cubic CsPbCl3 [Pm-3m] / PBE+D3 / theoretical minimum direct energy gap 2.028 eV
BaSrZr$_{2}$O$_{6}$ [Amm2], -0.5% uniaxial deformation along [001] / GGA-PBEsol / total energy per atom referenced to zero strain 0.260 meV atom⁻¹ / σ (uniaxial, tension positive) -1.013 GPa
bcc Rb / r²SCAN / average DOS within approximately ±0.2 eV of the Fermi level 0.817 states/eV per atom / mean Fermi velocity ⟨v$_{F}$⟩ 8.152 10⁵ m/s / orientationally averaged unscreened plasma frequency 3.882 eV / ρ$_{0λ}$ averaged over transport directions 25.64 10⁻¹⁶ Ω m² [experimental value: plasma energy 3.65 eV (from optical plasma edge, core polarisation neglected)]
Sc$_{2}$Se$_{3}$ [R$\bar{3}$m] / PBE+D3(BJ) (remark: without LO-TO splitting) / highest phonon wavenumber at q = 0 (without LO–TO splitting) 294 cm⁻¹
RuCo2NiSi8 [R3m], +2% biaxial strain in the (10-10) plane / LAK / theoretical E$_{g}$ 0.00 eV
Ti$_{2}$Fe$_{2}$Hf$_{2}$Ge$_{5}$ [Ibam] / GGA-PBE / total magnetic moment per atom 0.00 μB per atom
Ni8GeSi7 [Cm] / r²SCAN (remark: doubtful: it includes the strain energy of another functional's geometry) / E$_{f}$ -0.45 eV/atom
BaSrZrHfO$_{6}$ [Pmmm] / r²SCAN / conduction-band effective mass 0.51 m₀
Nb$_{2}$O$_{5}$ [I4/mmm] / r2SCAN+rVV10 / theoretical E$_{g}$ 1.42 eV [experimental value: Nb2O5 (phase not stated): band gap 3.4 eV (n-type)]
HfSnO$_{4}$ [R$\bar{3}$m] / HSE06@PBE / theoretical E$_{g}$ 3.80 eV
NiPt$_{3}$Ge$_{2}$Si$_{2}$ [Pm] / GGA-PBE / mean atomic volume 15.4 Å³/atom
InB$_{2}$N$_{3}$, isolated sheet / HSE / IP 5.95 eV
CSi$_{3}$ [R3m] / r²SCAN / average DOS within approximately ±0.2 eV of the Fermi level 0.195 states/eV per atom / mean Fermi velocity ⟨v$_{F}$⟩ 7.747 10⁵ m/s
cubic LaAlO$_{3}$ [Pm$\bar{3}$m] / RPBE / mean atomic volume 11.3 Å³/atom [experimental value: volume 11.11 Å³/atom (diffraction)]
Sc$_{2}$In [P6$_{3}$/mmc], cell parameters taken from Y$_{2}$In / GGA-PBE / average DOS within approximately ±0.2 eV of the Fermi level 1.476 states/eV per atom
BaCaCd$_{2}$O$_{4}$ [P4/mmm] / GGA-PBE / theoretical E$_{g}$ 0.00 eV